Within LDA+U, CoPt3O6 (space group Cmmm) (at 4 GPa) (remark: not the ground state) is found to have a volume of 10.6 Å³ per atom.

LiCa2AgBr6 (space group R3) (+3% uniaxial strain along [1-100]) was studied in PET-OMat-S (machine-learned potential), where its volume equals 29.9 Å³ per atom.

Within MACE-MPA-0 (machine-learned potential), antifluorite Li2S is found to have a volume of 15.7 Å³ per atom. Measurements on Li2S (Fm-3m) find a volume of 15.62 Å³/atom (diffraction).

ordered In0.5Al0.5N (space group R-3m) ((11-20) biaxial strain, ε = +1.6%) was studied in PET-MAD-S 1.6+D3(BJ) (machine-learned potential), where its volume equals 10.5 Å³ per atom.

CaHfIrAl (space group F-43m) was studied in PET-MAD-S 1.6 (machine-learned potential), where its volume equals 17.9 Å³ per atom.

LiSr2CuO4 (space group P4/mmm) was studied in SevenNet-0 (machine-learned potential), where its volume equals 13.6 Å³ per atom.

Mg2ZnCdTe4 (space group Pm) was studied in OFR2, where its volume equals 31.9 Å³ per atom.

K2O (space group P42/mnm) was studied in PET-MAD-S 1.6 (machine-learned potential), where its volume equals 25.5 Å³ per atom. When K2O (Fm-3m) is measured, the volume is 22.22 Å³/atom (diffraction).

ZrHfSe2Te2 (space group P2/m) was studied in rVV10, where its volume equals 28.9 Å³ per atom.

TaIr (space group P4/mmm) (+0.5% uniaxial strain along [100]) was studied in PBEsol, where its volume equals 15.7 Å³ per atom. Measurements on unstrained TaIr (Pmma) find a volume of 15.47 Å³/atom (diffraction).

VPtGa (space group F-43m) was studied in vdW-DF3-opt1, where its volume equals 16.5 Å³ per atom.

Within rev-vdW-DF2, Rb2AgIrF6 (space group Fm-3m) is found to have a volume of 16.9 Å³ per atom.

Within HSE06, Lu2ZrO5 (space group C2/c) is found to have a volume of 13.7 Å³ per atom.

NbRu3 (space group I4/mmm) was studied in optB88-vdW, where its volume equals 14.9 Å³ per atom.

TiAg2Al (space group Fm-3m) was studied in EAM (force field), where its volume equals 17.9 Å³ per atom.

Within r²SCAN, NaMgAsO4 (space group I-4) (under 5 GPa pressure) is found to have a volume of 13.8 Å³ per atom.

Al4BSb5 (space group Imm2) was studied in PET-OMAD-S (machine-learned potential), where its volume equals 26.5 Å³ per atom.

InAl2NAs2 (space group Cm) (under 8 GPa pressure) was studied in r2SCAN+SOC, where its volume equals 17.9 Å³ per atom.

Y2ScInN4 (space group Pmm2) (uniaxially strained by -1.2% along [001]) was studied in MACE-MPA-0+D3(BJ) (machine-learned potential), where its volume equals 13.1 Å³ per atom.

Within BLYP, HfMo2N (space group Cmmm) is found to have a volume of 15.2 Å³ per atom.

Within PBEsol+D3(BJ), Ba2LuPO6 (space group Fm-3m) ((001) biaxial strain, ε = +0.8%) is found to have a volume of 12.4 Å³ per atom.

Within PET-MAD-S 1.6 (machine-learned potential), KAsF4 (space group C2) ((001) biaxial strain, ε = -0.75%) is found to have a volume of 16.9 Å³ per atom.

inverse spinel Mg2SnO4 (space group Imma) was studied in rigid-ion Morse (force field), where its volume equals 11.6 Å³ per atom.

Within vdW-DF2, Sc3VO4Br4 (space group Fmm2) is found to have a volume of 21.2 Å³ per atom.